According to PET-OMAD-S+D3(BJ) (machine-learned potential), hexagonal CaNaP in P-62m has a bulk modulus B_0 of 49 GPa.

At the CHGNet 0.3.0 (machine-learned potential) level, orthorhombic HFeS2 in Cmcm (at 9 GPa) shows a mean atomic volume of 12.7 Å^3/atom.

At the SevenNet-0 (machine-learned potential) level, hexagonal AlB5P6 in P-62m (remark: doubtful: it includes the strain energy of another functional's geometry) shows an E_form of 0.13 eV/atom.

According to r²SCAN, trigonal ZnMg3O4 in P3m1 has a conduction-band effective mass of 0.34 m_0.

According to SevenNet-l3i5 (machine-learned potential), rhombohedral NbTaLi2O6 in R-3 has a mean atomic volume of 11.0 Å^3/atom.

At the GGA-PBE level, rhombohedral Al2O3 in R3m shows a relative energy E_rel (reference: R-3c structure) of 90.42 meV/atom.

According to SevenNet-l3i5 (machine-learned potential), trigonal Hg4S3Se in P3m1 has a mean atomic volume of 28.0 Å^3/atom.

At the WC level, hexagonal PtSb in P63/mmc (on the lattice of PtBi) shows a density of states within about 0.2 eV of the Fermi energy of 0.512 states/eV per atom and an average Fermi velocity of 7.709 10⁵ m/s.

At the GFN1-xTB (tight binding) level, 4H-Cu in P63/mmc (remark: without LO-TO splitting) shows a highest Γ-point phonon frequency of 148 cm⁻¹.

At the LDA level, tetragonal TiAg2Cs2Te4 in P42/mcm shows a conduction-band effective mass of 0.79 m_0.

According to GGA-PBE, K3TaV2O9 in P4/mmm (remark: doubtful: the gap is so narrow that the bands may be crossed or inverted) has a calculated E_g (direct) of 0.665 eV.

At the LDA level, rhombohedral Al2NP in R3m (-0.5% uniaxial strain along [1-100]) (remark: without LO-TO splitting) shows a highest Γ-point phonon frequency of 651 cm⁻¹.

According to PET-OMat-S (machine-learned potential), tetragonal InAg2Sb in P4/mmm has an E_form of 0.07 eV/atom.

According to PET-OMat-S (machine-learned potential), rhombohedral Co3Ru in R-3m has an E_form of 0.14 eV/atom.

At the GGA-PBE level, tetragonal CuCaSe2 in P4/mmm shows an E_form of -0.90 eV/atom.

At the GGA-PBEsol level, anti-Ruddlesden-Popper Sr4Sb2O (+2.25% shear strain between [100] and [001]) (remark: doubtful) shows an ε_∞ (isotropic average) of 9.689 and a direction-averaged n(0) of 3.113.

According to GGA-PBE, orthorhombic Sn2Ag2Li2Sb3As in Fmm2 has a distance from lithium to the furthest atom in its first coordination sphere of 3.384 Å.

According to rev-vdW-DF2, tetragonal Mn2AsCl in P4mm has a density of states within about 0.4 eV of the Fermi energy of 0.371 states/eV per atom and a largest atomic spin magnetic moment of 3.453 μ_B.

At the PBE+U level, tetragonal BiMn2Ba5O10 in I4/mmm shows an E_form of -2.52 eV/atom.

According to optB88-vdW, wurtzite MgTe in P63mc (+0.75% biaxial strain in the (0001) plane) has a mean atomic volume of 34.8 Å^3/atom. Measurements on unstrained MgTe (P63mc) find a volume of 33.00 Å³/atom (diffraction).

At the GGA-PBEsol level, Sr2CaWO6 in P21/c shows a mean atomic volume of 13.8 Å^3/atom. In experiments on Sr2CaWO6 (P21/c), the volume is 13.84 Å³/atom (293 K, diffraction).

At the MACE-MPA-0 (machine-learned potential) level, monoclinic Ni3Co5Fe8 in P2/m (-1.6% biaxial strain in the (001) plane) (remark: doubtful: it relaxed to a cell whose proportions differ from the given one's by over 8%) shows a mean atomic volume of 11.6 Å^3/atom.

At the GGA-PBE level, CuSn4 in Ccce (+2% biaxial strain in the (001) plane) (remark: doubtful) shows a density of states within about 0.2 eV of the Fermi energy of 0.431 states/eV per atom.

According to r²SCAN, cubic GeSiO4 in F-43m has a conduction-band effective mass of 0.50 m_0.